First-principles data

GGA-PBEsol predicts that rock-salt PbTe has a calculated E_g of 0.61 eV. Experimentally, it has a band gap of 0.19 eV (rock salt, 4 K, earlier experiment).

PBEsol+D3(BJ) predicts that the magnesium zinc oxide Mg3ZnO4 [No. 221] has a calculated E_g of 2.41 eV.